Computed values

* PtZrS4 (P2/m), +1% axial strain in the [001] direction: TPSSh calculated band gap 1.31 eV
* TaP (I41md), +1.5% biaxial strain in the (100) plane: DFT (LDA) calculated band gap 0.00 eV [observed: unstrained TaP (I41md): band gap = 0 eV (metallic, no gap)]
* Cu9In4 (P-43m), at 7.5 GPa: DFT (r2SCAN) calculated band gap 0.00 eV
* Mg2Mn2S3Se (Cm), +2% uniaxial strain along [001]: DFT-PBEsol calculated band gap 1.06 eV
* GaIn3BSb5 (R3m): hybrid DFT (HSE06) calculated band gap 0.00 eV
* Zr4N4BrClI2 (C2): HSE06+D3 calculated band gap 2.83 eV
* WMoS3Se, sheet: GFN1-xTB (tight binding) calculated band gap 1.71 eV
* Al3Cd4AgBa2 (P-4m2), using the Ba2AgIn4Al3 cell parameters: hybrid DFT (HSE06) calculated band gap 0.00 eV
* B2 cadmium monoxide, pressurized to 3 GPa: M06-SX calculated band gap 0.00 eV [observed: CdO (phase not stated) at ambient pressure: optical gap = 2.1 eV (table mostly from optical gaps)]
* Co2La2CSi2 (C2/m): DFT (LDA) calculated band gap 0.00 eV
* Al8PAs3Sb4 (C2), +1.5% [010] uniaxial strain, lateral dimensions fixed: HSE06@PBE calculated band gap 1.83 eV
* L12-ordered Cu3Ag, using the PdCu3 cell parameters: HSE12s calculated band gap 0.00 eV
* AgLaMgSi2 (I-4m2): TPSS calculated band gap 0.00 eV
* NiCu4Ag4 (I4/mmm): hybrid DFT (HSE06) calculated band gap 0.00 eV
* tellurite (tellurium(IV) oxide), -1.6% axial strain in the [001] direction: r2SCAN+D3(BJ) calculated band gap 2.56 eV [observed: unstrained TeO2 (Pbca): optical gap = 3.7 eV (optical absorption)]
* C6H4ClN3 (P-1), pressurized to 1 GPa: HSE06+D3(BJ) calculated band gap 3.68 eV